Calculated properties

## CaPt3O4 in Pm-3n
DFT (PBE) results
density of states within about 0.4 eV of the Fermi level: 0.231 states/eV per atom

## rock-salt TaC in Fm-3m, N substituting for C, 1 in 16
SCAN results
density of states within about 0.4 eV of the Fermi level: 0.276 states/eV per atom

## Hf₂Zr₃NbN₆ in P3m1
DFT (r2SCAN) results
density of states within about 0.4 eV of the Fermi level: 0.266 states/eV per atom

## face-centered cubic Sn, neutral Oᵢ, calculated in a cell of 27 atoms
DFT (PBE) results
remark: doubtful
density of states within about 0.4 eV of the Fermi level: 0.585 states/eV per atom

## L12 Ni₃Fe in Pm3̄m
DFT (PBEsol) results
density of states within about 0.4 eV of the Fermi level: 0.813 states/eV per atom
spin polarisation near the Fermi level: -59.00 %
largest spin moment on one atom: 2.865 μB
experiment: ordered moment = 2.97 μB (for Fe, neutron diffraction)

## η-AuSn4 in Ccce, Ag substituting for Au, 16.7% Ag
DFT (PBE) results
density of states within about 0.4 eV of the Fermi level: 0.437 states/eV per atom

## PtAu in R3̄m, neutral Au_Pt, calculated in a cell of 32 atoms
DFT (PBEsol) results
density of states within about 0.4 eV of the Fermi level: 0.629 states/eV per atom

## TiWS₄ in Cm
rev-vdW-DF2 results
density of states within about 0.4 eV of the Fermi level: 0.299 states/eV per atom

## AuAg3In in R3m, Hg substituting for Au, under +1.5% of biaxial strain in the (0001) plane, 25% Hg
DFT (PBEsol) results
density of states within about 0.4 eV of the Fermi level: 0.306 states/eV per atom

## Hf4CN3 in Cmmm
WC results
density of states within about 0.4 eV of the Fermi level: 0.265 states/eV per atom

## PbGe₃ in P4̄m2
DFT (PBEsol) results
density of states within about 0.4 eV of the Fermi level: 0.136 states/eV per atom

## ordered TiSi₀.₅Ge₀.₅ in P2/m, neutral V_Si, calculated in a cell of 24 atoms
DFT (r2SCAN) results
density of states within about 0.4 eV of the Fermi level: 0.662 states/eV per atom

## HfZrC2 in R-3m, neutral Zr-on-Hf antisite, 28-atom cell
DFT-LDA results
remark: doubtful
density of states within about 0.4 eV of the Fermi level: 0.146 states/eV per atom

## Mn₂FeCo₅ in C2/m
DFT (PBE) results
density of states within about 0.4 eV of the Fermi level: 1.196 states/eV per atom
spin polarisation near the Fermi level: -19.59 %
largest spin moment on one atom: 2.588 μB

## PdNi in R3̄m
DFT-LDA results
density of states within about 0.4 eV of the Fermi level: 1.463 states/eV per atom
spin polarisation near the Fermi level: -58.46 %
largest spin moment on one atom: 0.816 μB

## ScCo2Si2 in I4/mmm
DFT (PBE) results
density of states within about 0.4 eV of the Fermi level: 0.530 states/eV per atom